Calculated properties

Task: estimate the DFT-LDA result for S4SnW (R3m).
Answer: calculated bandgap 0.00 eV

Task: estimate the r²SCAN result for Cd2Si (Fm-3m) (remark: without LO-TO splitting).
Answer: highest-frequency Γ mode without LO–TO splitting 177 cm⁻¹

Task: estimate the r²SCAN result for AsO4Y (I41/a) (cell parameters taken from ScAsO4) (remark: without LO-TO splitting).
Answer: highest-frequency Γ mode without LO–TO splitting 920 cm⁻¹
In the lab, unstrained AsO4Y (I41/amd) shows a highest zone-centre phonon of 888 cm⁻¹ (powder, Raman).

Q: What does rVV10 give for PbSSeZn (P63mc)?
A: The hole effective mass (harmonic mean over directions) is 0.483 m₀, the Hill shear modulus is 14.28 GPa, the isotropic Young's modulus in the Voigt–Reuss–Hill (VRH) scheme is 38.28 GPa, the second-order elastic constant C11 is 71.28 GPa and the second-order elastic constant C12 is 33.38 GPa.

Task: estimate the r²SCAN result for MoN4W (Pmm2).
Answer: ρ 9.797 g/cm^3, nearest-neighbor distance averaged over all atoms 1.631 angstrom, mean bond length at the Mo site for 6-fold coordination 2.095 angstrom and mean bond length at the W site for 6-fold coordination 2.080 angstrom

Task: estimate the MVS result for AgAuC2Ir2Lu4 (I4/mmm).
Answer: average DOS within approximately ±0.2 eV of the Fermi level 0.238 states/eV per atom

Task: estimate the HSEsol result for Ta2Nb3VC6 (P3m1).
Answer: calculated bandgap 0.00 eV

Q: What does vdW-DF-cx give for Br5Cs2ITh (I4mm) (remark: doubtful: it includes the strain energy of another functional's geometry)?
A: The ΔEf is -2.04 eV per atom.

Task: estimate the MACE-MPA-0 (machine-learned potential) result for AgLu2Pd (P4/mmm) (uniaxially strained by +1% along [110]) (remark: without LO-TO splitting).
Answer: highest-frequency Γ mode without LO–TO splitting 92 cm⁻¹

Q: What does MS-PBEl give for anatase-type O2Sn (I41/amd)?
A: The V/N is 14.0 A^3/atom.
When O2Sn (P42/mnm) is measured, the volume is 11.91 Å³/atom (diffraction).

Q: What does r²SCAN give for Ba2Cd2OP2 (I4/mmm) (cell parameters taken from Ba2Sr2P2O)?
A: The average DOS within approximately ±0.2 eV of the Fermi level is 0.226 states/eV per atom.

Task: estimate the r²SCAN+rVV10 result for MoO3 (P4/ncc).
Answer: V/N 13.3 A^3/atom
When MoO3 (Pnma) is measured, the volume is 12.68 Å³/atom (293 K, diffraction).

Task: estimate the DFT-LDA result for GaZnZr (F-43m).
Answer: average DOS within approximately ±0.2 eV of the Fermi level 0.537 states/eV per atom and mean magnitude of the group velocity on the Fermi surface 4.795 10⁵ m/s

Q: What does optB86b-vdW give for CaMgAu2Sn (I-4m2)?
A: The calculated bandgap is 0.00 eV.

Q: What does r²SCAN give for GeSi3Sn2 (I-4m2) ((001) plane strained biaxially by +1%) (remark: without LO-TO splitting)?
A: The highest-frequency Γ mode without LO–TO splitting is 368 cm⁻¹.

Q: What does LAK give for L12 Fe3Ga ((001) plane strained biaxially by -1%)?
A: The average DOS within approximately ±0.2 eV of the Fermi level is 0.597 states/eV per atom, the mean magnitude of the group velocity on the Fermi surface is 3.885 10⁵ m/s, the spin polarization P close to the Fermi level is -45.47 %, the largest local magnetic moment (spin contribution) is 2.847 μ_B, the elastic strain energy is -0.308 meV/atom and the average in-plane stress (σxx + σyy)/2 (tensile > 0) is 0.410 GPa.
As measured, unstrained Fe3Ga (Fm-3m) has an ordered moment of 2.5 μB (for Fe).

Task: estimate the r²SCAN result for CoFeNi2 (P4/mmm) ((001) plane strained biaxially by +2%).
Answer: average DOS within approximately ±0.2 eV of the Fermi level 0.629 states/eV per atom, mean magnitude of the group velocity on the Fermi surface 3.828 10⁵ m/s, spin polarization P close to the Fermi level -55.31 %, largest local magnetic moment (spin contribution) 3.079 μ_B, elastic strain energy 8.095 meV/atom and average in-plane stress (σxx + σyy)/2 (tensile > 0) 5.467 GPa

Q: What does GGA-PBEsol give for F2SeTh (Pmmn)?
A: The speed of sound (shear waves, polycrystal) is 2.263 km/s and the ΘD (elastic) is 294.3 K.

Q: What does DFT-LDA give for Co2Si3 (P-3m1)?
A: The ΔEf is -0.62 eV per atom.

Task: estimate the PET-MAD-S 1.6 (machine-learned potential) result for GaN5Sc4 (I-4).
Answer: second-order elastic constant C44 71.26 GPa, frequency of the highest optical mode at Γ in the computed cell 602.9 cm⁻¹, Poisson's ratio νH in the Hill approximation 0.360, polycrystalline P-wave velocity 7.250 km/s, speed of sound (shear waves, polycrystal) 3.394 km/s and ΘD (elastic) 473.9 K

Task: estimate the HSE result for NbNiPt (C2/c).
Answer: calculated bandgap 0.00 eV

Q: What does PET-MAD-S 1.6 (machine-learned potential) give for Mg2Pd3Sb (P-3m1) ((0001) plane strained biaxially by -1.2%) (remark: without LO-TO splitting)?
A: The highest-frequency Γ mode without LO–TO splitting is 262 cm⁻¹.

Task: estimate the GW (G₀W₀@r²SCAN) result for ClISr (Pnma).
Answer: calculated minimum vertical band gap 5.818 eV

Task: estimate the GGA-PBEsol result for Al3SbTe2 (C2/m).
Answer: calculated bandgap 0.00 eV

Task: estimate the r²SCAN+rVV10 result for HgS2Te2Zn3 (R3m).
Answer: ΔEf -0.56 eV per atom

Task: estimate the r²SCAN result for TaTiV2N4 (Pmm2).
Answer: ΔEf -1.38 eV per atom

Task: estimate the PET-MAD-S 1.6 (machine-learned potential) result for Ca3OSi (Imma) (uniaxially strained by -1.2% along [010]).
Answer: elastic strain energy 1.228 meV/atom and uniaxial stress (tension positive) -1.591 GPa

Q: What does HSEsol give for MgMoN2 (P63/mmc)?
A: The calculated minimum vertical band gap is 2.372 eV.

Q: What does GGA-PBEsol give for BCaN3Sr2 (P4/mmm)?
A: The calculated minimum vertical band gap is 0.842 eV.

Q: What does PET-MAD-S 1.6 (machine-learned potential) give for CdS2SeZn2 (C222) ((001) plane strained biaxially by +1%)?
A: The minimum optical phonon frequency ω_min at the Γ point (imaginary modes negative) is 36.59 cm⁻¹.

Task: estimate the r²SCAN result for LaPSeSr (R3m).
Answer: static relative permittivity 18.1

Task: estimate the r²SCAN result for CaCuAsN (P4/nmm).
Answer: ρ 5.106 g/cm^3, nearest-neighbor distance averaged over all atoms 2.075 angstrom, a 3.786 angstrom, lattice constant c 8.739 angstrom and ⟨dNN⟩ (Cu site, 8-fold coordination) 2.527 angstrom